DFT results

gas-phase dissociative electron attachment e⁻ + InMe(SiMe3) → InMe + SiMe3⁻ by CCSD(T)//ωB97X-D3(BJ) (remark: not checked against measurements) => thermodynamic energy threshold E_thr at 0 K 0.12 eV
Ga dangling bond (backed by three As) with Si in place of the Ga near the interface of Al2O3 on In0.5Ga0.5As(110), in In0.5Ga0.5As, 0.8 Å from interface 2 (lower (110) face of In0.5Ga0.5As, against Al2O3) by DFT-r2SCAN (remark: one site in one model; shallow levels aren't counted) => charge state stable throughout the band gap of In0.5Ga0.5As 1 e
clean Cu(111) surface, reaction Hf(OiPr)4 → Hf(OiPr)3* + OiPr* (Hf(OiPr)4 = tetraisopropoxohafnium) at a full inhibitor layer of butanethiol (bound by BuSH → C4H9S* + ½ H2; 6.1 per nm²), 1.48 nm² slab cell, gas phase at 10 Pa by transition-state theory on rev-vdW-DF2//r2SCAN+rVV10 (remark: not checked against measurements; a structure isn't fully relaxed; a surface atom is drawn up, over an unknown barrier; from a constrained structure, not a true saddle; its electronic state is in doubt; the final products' energy is unknown; with estimated vibrations) => log₁₀ of the net reaction rate per surface site (s⁻¹) at 150 °C, side reactions ignored -46.9, log₁₀ of the net reaction rate per surface site (s⁻¹) at 250 °C, side reactions ignored -38.7, log₁₀ of the net reaction rate per surface site (s⁻¹) at 350 °C, side reactions ignored -33.2
cubic BAs (space group F-43m), Ti on B's site, neutral, 1 unpaired electron, Ti relaxed off the site, like an interstitial beside a vacancy, 1e20 defects/cm³ by HSE06 (partly with r2SCAN force constants) + T-matrix and Boltzmann transport (remark: the same calculation in r2SCAN missed its lab check; leaves out scattering by the defect's spin or reorientation; rough, as its electronic state depends on the k-points) => κph at T = 200 K 116 W m⁻¹ K⁻¹, κph at T = 400 K 70.0 W m⁻¹ K⁻¹, κph at T = 600 K 55.5 W m⁻¹ K⁻¹
gaseous GaH2(NH2)⁺, doublet, cation of: amidodihydridogallium by ωB97X-D3(BJ) => gallium–hydrogen distance (centre to ligand) 1.532 angstrom, distance between the gallium and nitrogen atoms 2.044 angstrom, angle between two Ga–H bonds 149 degrees, bond angle ∠(H–Ga–N) 106 degrees
perovskite SrTiO3 with 1 Hf for Ti in 4 formula units, (001) film clamped to the lattice of SrMoO3, space group P1, pseudocubic axes a ≤ b, single domain at 0 K and fixed strain by r2SCAN+rVV10 with PBEsol's Born charges and ε∞ (remark: this method missed its lab check; for one orientation of the dopants; seems to include a switch that may be irreversible; the cell is polar, so this may be a frozen ferroelectric's response; omits the quantum motion that keeps real SrTiO3 non-polar) => large-signal out-of-plane permittivity over ±1 MV/cm 185, P_ind normal to the film (E = 1 MV/cm, stiffer sense) 4.12 μC/cm², stored energy density U (E = 1 MV/cm, out of plane, stiffer polarity) 2.03 J/cm³
LaNi2Ge2 (space group I4/mmm), r2SCAN structure by LAK => Fermi velocity averaged over the Fermi surface 4.95 ×10⁵ m/s
HCOOH* → CHOH* + O* on Mo(110) with 10.7 × 10¹⁴ O atoms/cm² present beforehand, A = 1.12 nm² by r2SCAN+rVV10//rev-vdW-DF2 (remark: the same calculation in rev-vdW-DF2 missed its lab check on clean surfaces' barriers; the layer has a lower arrangement that the search missed; the barrier may be far too high, as the path may not begin at the reactant's lowest pose; counts from the reactant's rearranged layer; the top may be too high, as its layer is in a higher form than the reactant's) => reverse activation energy relative to the separately adsorbed products 2.36 eV, TS energy shift, covered minus clean surface, gas-referenced 1.41 eV
wurtzite AlN (space group P63mc), As on N's site, charge +3, spin 1/2, about C1 symmetry, nucleus: Al with 3 N at 1.83 to 1.84 Å and 1 As at 2.53 Å, 2.53 Å from the atom with the most spin by PBEsol on HSE06 geometries => aluminum-27 nuclear quadrupole coupling eQV_zz/h 21.2 MHz, Voronoi atomic spin population ρ 0.062 electrons
the Σ3 (110)/(114)[1-10] asymmetric tilt grain boundary in fcc Au by PBEsol+SOC + Landauer transport (remark: the same calculation in r2SCAN missed its lab check) => resistance–area product (RA) 0.165 fΩ m², electron reflection coefficient R (mean), (110) side incidence 13.8 %, electron reflection coefficient R (mean), (114) side incidence 11.8 %, ballistic Landauer conductance per unit area 0.7745 ×10¹⁵ S/m²
orthorhombic Ni5Al3 (space group #65), jump of one matrix nickel atom into an adjacent vacant nickel site, 2.47 Å hop from Ni 2a to Ni 4e, jump vector (0.25, 0.25, 0) in fractional coordinates, a < b by r2SCAN + a wind-force scattering model (remark: this method missed its lab check; its sign is often wrong in transition metals) => K (= Z*w·ρ, j ∥ jump direction, negative along the electron flow) -212 μΩ·cm, electromigration wind-force coefficient K, Z*_wind × ρ, with j ∥ a (negative = force in the direction of electron flow) -263 μΩ·cm, electron-wind force coefficient K, Z_wind × ρ, b-axis current (minus sign means driven along the electron flow) -172 μΩ·cm
SiOCH model surface of methylated a-SiO2 (2.8 Si-CH3/nm², 1.4 OH/nm²), reaction O-H* + benzaldehyde → O-(benzaldehyde·H)*, 1.45 nm² slab cell, gas phase at 10 Pa by transition-state theory on optB88-vdW//r2SCAN+rVV10 (remark: r2SCAN+rVV10 missed its lab check on sticking probabilities; a lower, reacted state exists; one patch of a glass that a learned potential made; the product can fall back, so it assumes a further step that takes 1 s; the slab may have a lower form) => log₁₀ of the net reaction rate per surface site (s⁻¹) at 150 °C, side reactions ignored -8.3, log₁₀ of the net reaction rate per surface site (s⁻¹) at 250 °C, side reactions ignored -9.4, log₁₀ of the net reaction rate per surface site (s⁻¹) at 350 °C, side reactions ignored -10.2, log₁₀ of the net reaction rate per surface site (s⁻¹) at 450 °C, side reactions ignored -10.7
dissociation of adsorbed Ni(CO)2 into adsorbed Ni(CO) and CO on the Si-terminated NiSi2(111) surface by RPBE//rev-vdW-DF2 (remark: this method puts whole depositions too far uphill) => reaction energy for separately adsorbed reactants and products 0.41 eV
pseudomorphic Ir overlayer on clean TiN(100), 1 monolayer by r2SCAN+rVV10 => WF 4.78 eV, closest film–substrate contact to N, first film layer 1.95 angstrom, atoms-in-molecules (AIM) charge per atom of the first layer -0.30 e, abs(ms) per atom in the topmost layer, Hirshfeld partitioning 0.00 μ_B, top-layer d-band center, εd − EF -1.90 eV
Ni3Sb (space group Pmmn), r2SCAN structure, axes a < c < b by PBEsol + Boltzmann transport with a constant mean free path (remark: the same calculation in r2SCAN missed its lab check) => effective carrier density derived from the magnitude of the averaged Hall coefficient at 295 K 58.9 ×10²² cm⁻³, Hall mobility per nm of mean free path at 295 K 0.122 cm² V⁻¹ s⁻¹
rock-salt Al0.67Sc0.33N with 12.5% of the cations replaced by Mg and 4.17% of the N atoms removed for charge neutrality, zero stress, one Al26Sc16Mg6N46 special quasirandom structure (SQS) by r2SCAN+rVV10 => effective coordination number of aluminum 5.4, mean bond distance of Al to its bonded neighbours 2.047 angstrom, effective coordination number of scandium 5.7, mean bond distance of Sc to its bonded neighbours 2.173 angstrom, effective coordination number of magnesium 5.3, mean bond distance of Mg to its bonded neighbours 2.153 angstrom
the gas-phase ion-pair formation e⁻ + BO(OH) → BO⁻ + OH⁺ + e⁻ by ωB97M-V//ωB97X-D3(BJ) (remark: not checked against measurements) => thermodynamic energy threshold E_thr at 0 K 16.53 eV
freestanding (101)-oriented Hf0.5Zr0.5O2 thin film 8 cation layers thick, cut from the ferroelectric orthorhombic Pca2_1 phase, pristine surfaces, after in-plane lattice relaxation, polar axis [001], Hf and Zr occupying alternate planes, areas and face polarity assigned from the unrelaxed cut by r2SCAN+rVV10 (remark: not checked against measurements; the film left that phase as it relaxed, and what it became depends on the search) => interlayer spacing between cation layers 1 and 2 (numbered from the positively polarized surface) 1.795 angstrom, interlayer spacing between cation layers 2 and 3 (numbered from the positively polarized surface) 1.977 angstrom, interlayer spacing between cation layers 3 and 4 (numbered from the positively polarized surface) 1.992 angstrom, interlayer spacing between cation layers 4 and 5 (numbered from the positively polarized surface) 1.951 angstrom, interlayer spacing between cation layers 5 and 6 (numbered from the positively polarized surface) 1.997 angstrom, interlayer spacing between cation layers 6 and 7 (numbered from the positively polarized surface) 1.953 angstrom
second transition state in the aqueous cleavage of the Si-Cl bond of Si(SiH3)3-Cl (a cluster model of silicon after a halogen's etch) by water, 3 further explicit waters, in pure water, associative path; at this point: Si-Cl breaks and H transfer by B3LYP-D4/C-PCM => Si–Cl distance to the leaving group 2.640 angstrom, magnitude of the imaginary vibrational frequency 234 cm⁻¹
surface reaction Co(CO)(NO)(ads) → Co(NO)(ads) + CO(ads) on Co/Si-terminated CoSi(100) with preadsorbed Si at a coverage of 15.4 nm⁻², A = 1.17 nm² by rev-vdW-DF2 (remark: this method puts whole depositions too far uphill; the surface itself rearranges; the layer rearranges into a higher form than its reference, and a lower one may exist) => reaction energy for separately adsorbed reactants and products 0.07 eV
NiAs-type VP by rev-vdW-DF2 => volume per atom 13 Å³ per atom [lab value: volume = 13.62 Å³/atom (diffraction)]
F-for-O substitution in the amorphous HfO2 layer of an W(110)-electrode stack, 2.1 Å from the outermost atomic plane of the electrode at interface 1, coordinated by 1 Hf and 3 W, 8.8×10¹³ cm⁻² by DFT-PBEsol (remark: one site in one model; the defect moves or rebonds away from this site; only its sign was checked against measurements) => shift of the metal/oxide barrier for electrons (positive toward higher effective work function) 0.09 eV
dissociation of adsorbed CH3CHCH2 into CH3CHCH* and H* on Al-terminated θ-CuAl2(001) by harmonic transition-state theory on r2SCAN+rVV10//rev-vdW-DF2 (remark: the same calculation in rev-vdW-DF2 missed its lab check on barriers) => log₁₀ of the forward rate constant kf (s⁻¹) at 200 °C -1.8, log₁₀ of the forward rate constant kf (s⁻¹) at 300 °C 0.8, log₁₀ of the forward rate constant kf (s⁻¹) at 400 °C 2.6, log10 of the reverse rate coefficient in s⁻¹ per surface site at 300 °C, for unit coverages of the reacting species 1.6, log10 of the fraction of gas-phase collisions with the surface that lead to reaction at 300 °C -5.5
the reaction cyclo[CH(O)CH2CH2CHCHCH]* + O* → cyclo[CH(O)CH2CHCHCHCH]* + OH* on Rh(111) by rev-vdW-DF2 (remark: this method missed its lab check) => E_act vs. separately adsorbed reactants 1.31 eV
bare W(110), reaction Ta(NMe2)5 → Ta(NMe2)4* + NMe2* (Ta(NMe2)5 = pentakis(dimethylamido)tantalum) at a full inhibitor layer of aniline (bound by aniline → C6H6N* + ½ H2; 2.0 per nm²), less one molecule per cell,, 1.48 nm² cell, gas at 10 Pa by transition-state theory on r2SCAN+rVV10 (remark: not checked against measurements; a lower path may exist; a product has no bond to the surface, and might desorb; with estimated vibrations) => log10 of the reverse rate constant in s⁻¹ at 250 °C 3.4
β-Ga2O3:Ta (C2/m) with [Ta] = 3.2×10²¹ cm⁻³ (8.33% of the Ga sites), uncharged dopants in a regular array, each next to 6 oxygen atoms, r2SCAN lattice as before doping, SOC ignored by HSE06 on r2SCAN geometries (remark: not checked against measurements; dopant states pin the Fermi level, so the carrier count is an estimate) => doping-induced shift of the lowest majority-spin CBM sublevel -0.514 eV, share of spectral weight held by the lowest level resulting from the splitting of the majority-spin CBM 28 %, shift of the second-lowest majority-spin component of the split CBM relative to the undoped CBM 0.038 eV, spectral weight of the second-lowest level into which the conduction band edge splits (majority spin) 68 %
LuNiGa4 (space group Cmcm), r2SCAN structure, axes a < c < b by LAK => Fermi velocity averaged over the Fermi surface 7.86 ×10⁵ m/s
interstitial molecular O2 in amorphous In-Ga-Zn-O with In:Ga:Zn of 2:1:2, average over sites adjacent to voids by HSE06 (relaxed in HSE06) (remark: a learned potential made the glass; not checked against measurements, and a related check on crystals missed) => effective correlation energy U 0.30 eV
the reaction CCCHCHCHCC* → CCCHCCHCC* + H* on Ru(10-15) by harmonic transition-state theory on r2SCAN+rVV10//rev-vdW-DF2 (remark: the same calculation in rev-vdW-DF2 missed its lab check on barriers) => log₁₀ of the forward rate constant kf (s⁻¹) at 200 °C 1.6, log₁₀ of the forward rate constant kf (s⁻¹) at 300 °C 3.6, log₁₀ of the forward rate constant kf (s⁻¹) at 400 °C 5.1, log10 of the reverse rate coefficient in s⁻¹ per surface site at 300 °C, for unit coverages of the reacting species -0.2
capture of a free electron by vapor-phase (SiH3)2O with dissociation to SiH3⁻ + SiH3O by ωB97M-V//ωB97X-D3(BJ) (remark: not checked against measurements) => thermodynamic energy threshold E_thr at 0 K 4.03 eV
GaN, Cu substituting for Ga (CuGa), charge -1, spin 1/2, about Cs symmetry, nucleus: Cu with 4 N at 1.96 to 2.05 Å, part of the defect and with the most spin by DFT-HSE06 (remark: not checked against measurements) => CQ(⁶³Cu) -149 MHz, EFG asymmetry parameter η 0.14
otherwise H-terminated 4H-SiC(11-20), reaction SiH4(g) → SiH3* + H* (dissociative adsorption; SiH3 goes to the C atom and H to the Si atom) at two bonded surface atoms (bare Si and bare C), surface supercell of 1.07 nm² by RPBE//r2SCAN+rVV10 (remark: not checked against measurements) => adsorption energy of the reactant before it reacts (negative values mean binding) 0.16 eV, E(product) − E(separated reactants) -1.81 eV